DFT results

DFT-HSE06 run on Ga2O3 (space group Pbcn) finished: calculated least direct gap = 4.46 eV, calculated band gap with spin-orbit coupling = 4.30 eV; vs observed: Ga2O3 (C2/m): band gap = 4.9 eV (direct); Ga2O3 (β, C2/m): smallest direct gap = 4.9 eV (ARPES)
DFT-HSE06 run on stannite Cu2HgGeTe4 (space group I-42m) finished: calculated least direct gap = 0.42 eV
DFT-HSE06 run on CdCu2GeTe4 (space group I-42m) finished: calculated least direct gap = 0.73 eV, calculated band gap with spin-orbit coupling = 0.44 eV
DFT-HSE06 run on WBa3N4 (space group Pbca) finished: calculated least direct gap = 2.93 eV, calculated band gap with spin-orbit coupling = 2.92 eV
DFT-HSE06 run on tribarium silicate (space group I4/mcm) finished: calculated least direct gap = 5.04 eV
r²SCAN+U run on VCr2Li3O6 (space group C2/m) finished: calculated least direct gap = 1.49 eV
DFT-HSE06 run on zinc antimonite (space group P4_2/mbc) finished: calculated least direct gap = 3.66 eV
r²SCAN+U run on LaYTi2O6 (space group Pmc21) finished: calculated least direct gap = 1.27 eV
DFT-HSE06 run on zinc diarsenide (space group I4_122) finished: calculated least direct gap = 1.55 eV, calculated band gap with spin-orbit coupling = 1.08 eV; vs observed: ZnAs2 (P21/c): band gap = 0.9 eV (298 K), band gap = 0.92 eV
DFT-HSE06 run on ordered In0.5Ga0.5N (space group I-42d) finished: calculated least direct gap = 1.53 eV, density = 6.65 g/cm³, energy above competing phases = 73 meV/atom; vs observed: In0.5Ga0.5N (alloy, wurtzite, P63mc): band gap = 1.75 eV (film, 295 K, optical absorption)
DFT-HSE06 run on Cs24Cr7O25(SO3) (space group P1) finished: calculated least direct gap = 2.47 eV, density = 4.61 g/cm³, energy above competing phases = 31 meV/atom
DFT-HSE06 run on Nb2Mg3O8 (space group C2/m) finished: calculated least direct gap = 6.07 eV, calculated band gap with spin-orbit coupling = 5.91 eV
r²SCAN+U run on iron(II) molybdate (space group P2/c) finished: calculated least direct gap = 1.27 eV
DFT-HSE06 run on Y4Ba3O9 (space group R32) finished: calculated least direct gap = 4.82 eV; vs observed: Y4Ba3O9 (R3): band gap = 5.59 eV (powder, diffuse reflectance)
DFT-HSE06 run on EuMoO4 (space group I41/a) finished: calculated least direct gap = 0.89 eV
DFT-HSE06 run on Ni(C2H3N)2Br2·4H2O (space group P21/c) finished: calculated least direct gap = 5.53 eV